DFT results

We ran r²SCAN on Au7PdNb (Imm2) and found that its average volume per atom is 17 A^3/atom. When GaTi(001) (I4_1/amd) (film 4.8 angstroms in thickness) is calculated with HSE06 (remark: doubtful: it includes the strain energy of another functional's geometry), the surface energy σ is 1.6 J/m². We ran CHGNet 0.3.0 (machine-learned potential) on NiNaO2 (Pmmn) and found that its average volume per atom is 10 A^3/atom. In experiments on NiNaO2 (C2/m), the volume is 9.98 Å³/atom (diffraction). When the (0001) surface of In2Te (P-3m1) (16.6 Å film) is calculated with WC, the density of electronic states g(E) within roughly 0.2 eV on either side of the Fermi level is 0.345 states/eV per atom. We ran HSE03 on CuIrMg4(101) (P4/mmm) (film 9.1 angstroms in thickness) and found that its theoretical band gap Eg is 0.0 eV. When Zr substituting for Hf in Hf4Ir3Cu (I4/mmm) (25% Zr) is calculated with r2SCAN-L, the density of electronic states g(E) within roughly 0.4 eV on either side of the Fermi level is 0.609 states/eV per atom. When NiHfGe(10-10) (P6_3mc) (film 10.5 angstroms in thickness) is calculated with r²SCAN, the vacuum work function is 4.9 eV. We ran r²SCAN on Ni substituting for Au (site 2 of 3) in Ba2Au4Ga3Sn (C222) (1 in 12) and found that its density of electronic states g(E) within roughly 0.4 eV on either side of the Fermi level is 0.449 states/eV per atom. We ran PBEsol on a neutral vanadium-site vacancy in Ni6VSi (P4/mmm) (pure-element reservoirs, 32-atom supercell) and found that its E_form is 1.9 eV. We ran HISS on ε-TaN (P-62m) and found that its density of electronic states g(E) within roughly 0.4 eV on either side of the Fermi level is 0.070 states/eV per atom. We ran r2SCAN-L on Mg2Hg2CdS4Se (Imm2) (remark: doubtful: it includes the strain energy of another functional's geometry) and found that its energy relative to the composition-weighted average of Cd3Mg2S4Se and Hg3Mg2S4Se in their Imm2 forms is 5.677 meV/atom. When ZnLaSi(110) (I4_1md) (film 4.5 angstroms in thickness) is calculated with PBEsol, the density of electronic states g(E) within roughly 0.2 eV on either side of the Fermi level is 0.705 states/eV per atom. We ran HSE06 on In8Ag3Au (Pm-3m) and found that its theoretical band gap Eg is 0.0 eV. We ran PET-OMat-S (machine-learned potential) on AlHgCdAgS4 (Ama2) and found that its average volume per atom is 24 A^3/atom. When NiRhPd3 (Cm) is calculated with optPBE-vdW, the net magnetization is 0.5 Bohr magnetons per atom. We ran MACE-MPA-0 (machine-learned potential) on tin replacing silicon in HfGe2Si3N8 (R-3m) (on 1 of 6 sublattice sites) and found that its substitutional energy is 3.3 eV. When cadmium replacing manganese in NiMnBaP2 (I-4m2) (on 1 of 5 sublattice sites) is calculated with SOGGA (remark: doubtful: it includes the strain energy of another functional's geometry), the substitutional energy is 2.2 eV. When Ruddlesden-Popper ZrBa2O4(100) (I4/mmm) (film 8.3 angstroms in thickness) is calculated with WC, the ionization energy is 3.4 eV. We ran r²SCAN on neutral antisite platinum on the phosphorus sublattice in PtK4P2 (R-3m) (supercell of 28 atoms) and found that its average outward relaxation of the first-neighbor shell around the defect is 0.130 Å and its largest atomic shift in the host crystal is 0.130 Å. When Ni4CoMnMg2N2 (I4/mmm) is calculated with SCAN (remark: not the ground state; doubtful: it includes the strain energy of another functional's geometry), the energy relative to the composition-weighted average of MgCoNi2N and MgMnNi2N in their P4/mmm forms is 1.173 meV/atom. When indium replacing palladium in L11 AgPd (on 1 of 16 sublattice sites) is calculated with r²SCAN, the lattice parameter along the a axis is 2.831 Å, the cell length c is 13.93 Å, the average distance from the dopant site to its 12 nearest neighbors is 2.858 Å and the volume change per atom is 0.983 %. When GaCuGe (F-43m) is calculated with LDA, the density of electronic states g(E) within roughly 0.2 eV on either side of the Fermi level is 0.335 states/eV per atom and the average electron speed at the Fermi level is 11.17 10⁵ m/s. When a 2D sheet of NbTeI3 (P2/c) (2-layer-thick film) is calculated with HSE06+D3(BJ), the electron affinity χ is 4.3 eV. We ran r²SCAN on Cd substituting for In (site 2 of 3) in In3Ga2Al3As8 (P222) (1 in 6) and found that its lattice parameter along the a axis is 5.789 Å, its lattice parameter b is 5.798 Å, its cell length c is 11.81 Å, its average distance from the dopant site to its 4 nearest neighbors is 2.636 Å and its volume change per atom is -0.153 %. We ran rVV10 on U2N3(0001) (P-3m1) (film 17.0 angstroms in thickness) and found that its vacuum work function is 4.2 eV. When ordered Ba0.5Sr0.5(110) (I4_1/amd) (film 10.1 angstroms in thickness) is calculated with HSE06, the theoretical band gap Eg is 0.0 eV. We ran PBEsol on Pt4CoFe5(110) (Pmmm) (film 4.3 angstroms in thickness) and found that its vacuum work function is 4.9 eV. We ran PET-OMat-S (machine-learned potential) on chlorine replacing sulfur (next to 4 Cd) in HgCd5S6 (P2) (on 1 of 12 sublattice sites) and found that its substitutional energy is -0.3 eV. When orthorhombic Ga2Se3 (Imm2) is calculated with HSE12s, the theoretical widest gap in the density of states around EF is 1.672 eV and the theoretical energy separation between the highest filled and lowest empty states is 1.672 eV. Experimentally, Ga2Se3 (phase not stated) has a band gap of 2.0 eV. When a neutral oxygen-site vacancy in Cu6YO8 (Fm-3m) (supercell of 60 atoms) is calculated with r²SCAN, the density of electronic states g(E) within roughly 0.4 eV on either side of the Fermi level is 0.438 states/eV per atom. We ran r²SCAN on Mg4SiGeO8 (F-43m) and found that its reciprocal of the direction-averaged inverse hole effective mass is 2.122 m_0 and its energy relative to the composition-weighted average of Mg2SiO4 and Mg2GeO4 in their Fd-3m forms is 4.913 meV/atom. When Li2S(11-20) (P6_3/mmc) (film 3.9 angstroms in thickness) is calculated with r²SCAN (remark: doubtful), the nearest-neighbor distance averaged over all atoms is 2.323 Å and the shortest interatomic distance is 2.323 Å.